Computed values

MACE-MPA-0 (machine-learned potential) run on orthorhombic Ni₃Cu₂Ga intermetallic (space group Cmmm, no. 65), uniaxial strain ∥ [001]: +2% finished: atomic volume = 11.7 Å3/atom
PBEsol run on Ba4Hg2AsP3 (space group P1), Cm order with 44% unlike pairs (remark: doubtful: it relaxed to a cell whose proportions differ from the given one's by over 8%) finished: atomic volume = 29.8 Å3/atom
MACE-MPA-0+D3(BJ) (machine-learned potential) run on rhombohedral uranium cadmium oxide UCdO₄ (space group R3̄m, no. 166), +1.5% (0001) biaxial strain finished: atomic volume = 12.9 Å3/atom; vs lab value: unstrained UCdO4 (Cmmm): volume 14.09 Å³/atom (diffraction)
r²SCAN run on cubic Ni₂GeS₄ (space group Fd3̄m, no. 227), -3% (001) biaxial strain finished: atomic volume = 16.6 Å3/atom
HISS run on orthorhombic niobium carbide NbC (space group Immm, no. 71) finished: atomic volume = 10.9 Å3/atom; vs lab value: NbC (Fm-3m): volume 11.16 Å³/atom (diffraction)
MACE-MPA-0 (machine-learned potential) run on rhombohedral Mg₂Hg₂SeTe₃ (space group R3m, no. 160) finished: atomic volume = 34.3 Å3/atom
PBEsol run on NbWCu2Rh2 (space group Imm2) finished: atomic volume = 13.9 Å3/atom
PBEsol run on BaSrZrS4 (space group I4mm) finished: atomic volume = 26.3 Å3/atom
OFR2 run on tetragonal MgSc₂Ir intermetallic (space group P4/mmm, no. 123) finished: atomic volume = 20.0 Å3/atom
PET-MAD-S 1.6 (machine-learned potential) run on InAl7As7P (space group Cm), at 6 GPa finished: atomic volume = 21.5 Å3/atom
rev-vdW-DF2 run on tetragonal CuSnOS (space group P4/nmm, no. 129) finished: atomic volume = 19.9 Å3/atom
WC run on cubic Se (space group Pm3̄m, no. 221), external pressure of 1.5 GPa finished: atomic volume = 21.3 Å3/atom; vs lab value: Se (P21/c) at ambient pressure: volume 29.81 Å³/atom (299 K, diffraction)
PBEsol run on tetragonal FeCoPd₆ intermetallic (space group P4/mmm, no. 123), -2.25% (001) biaxial strain finished: atomic volume = 13.6 Å3/atom
r²SCAN run on alpha-Ga₂O₃, -2.4% (101̄0) biaxial strain finished: atomic volume = 9.4 Å3/atom; vs lab value: unstrained Ga2O3 (C2/m): volume 10.44 Å³/atom (273 K, diffraction)
PET-OMat-S (machine-learned potential) run on tetragonal iron indium nitride Fe₆In₂N (space group P4/mmm, no. 123) finished: atomic volume = 12.7 Å3/atom
r²SCAN+rVV10 run on trigonal hafnium tin tungsten selenide HfSn₂WSe₈ (space group P3m1, no. 156) finished: atomic volume = 24.7 Å3/atom